VMoO5 (P4/n): calculated and measured properties

Lattice constant c
- calculated, r2SCAN: 4.25 Å
- calculated, vdW-DF3-opt2: 4.297 Å
- calculated, r2SCAN+U+rVV10: 4.127 Å
- calculated, MS2: 4.355 Å
- calculated, LDA: 4.085 Å
- calculated, HSE06+D3: 4.445 Å
- calculated, rVV10: 4.282 Å
- calculated, r2SCAN0: 4.326 Å
- calculated, PBEsol: 4.419 Å
- calculated, optB86b-vdW: 4.307 Å
- calculated, revTPSS: 4.45 Å
- calculated, vdW-DF2: 4.531 Å
- calculated, optB88-vdW: 4.318 Å
- calculated, r2SCAN+D4: 4.256 Å
- lab: 4.265 Å

Lattice constant a
- calculated, PBEsol: 6.576 Å
- calculated, r2SCANh: 6.583 Å
- calculated, r2SCAN: 6.588 Å
- calculated, r2SCAN+U+rVV10: 6.552 Å
- calculated, SCAN: 6.574 Å
- calculated, LAK: 6.619 Å
- calculated, HSEsol: 6.588 Å
- calculated, rev-vdW-DF2: 6.595 Å
- calculated, r2SCAN0: 6.567 Å
- calculated, MS2: 6.613 Å
- calculated, revTPSS: 6.63 Å
- calculated, vdW-DF2: 6.751 Å
- calculated, HSE06+D3: 6.611 Å
- calculated, LDA: 6.574 Å
- lab: 6.608 Å

Band gap
- calculated, PBEsol+DMFT: 0.72 eV
- calculated, WC: 0.00 eV
- calculated, r2SCAN: 1.19 eV
- calculated, GLLB-SC, on the r2SCAN+U+rVV10 structure: 2.75 eV
- calculated, r2SCAN+U: 1.86 eV
- calculated, G0W0@HSE06 with spin-orbit coupling, on the r2SCAN+U+rVV10 structure: 3.62 eV
- calculated, PBE0: 4.09 eV
- calculated, PBEsol: 0.00 eV
- calculated, HSE06+D3: 1.74 eV
- calculated, PBE: 0.71 eV
- calculated, LDA: 0.00 eV
- calculated, HSE06: 3.06 eV
- calculated, GW (G0W0@r2SCAN): 2.32 eV
- calculated, revTPSS: 0.21 eV
- lab: 0.9 eV (optical gap, direct allowed plot, lower of two edges, photoacoustic spectroscopy)
- lab: 1.6 eV (photoacoustic spectroscopy)

Volume
- calculated, PBEsol: 13.74 Å³/atom
- calculated, HSE06+D3: 12.83 Å³/atom
- calculated, LDA: 12.61 Å³/atom
- calculated, AM05: 14.8 Å³/atom
- calculated, PBE: 15.18 Å³/atom
- calculated, MS2: 13.6 Å³/atom
- calculated, r2SCAN: 13.45 Å³/atom
- calculated, HSE06: 14.66 Å³/atom
- calculated, r2SCAN+D3(BJ): 12.84 Å³/atom
- calculated, r2SCAN0: 13.32 Å³/atom
- calculated, revPBE: 17.79 Å³/atom
- calculated, revTPSS: 13.97 Å³/atom
- calculated, PBE0: 14.62 Å³/atom
- calculated, rVV10: 13.32 Å³/atom
- lab: 13.30 Å³/atom (diffraction)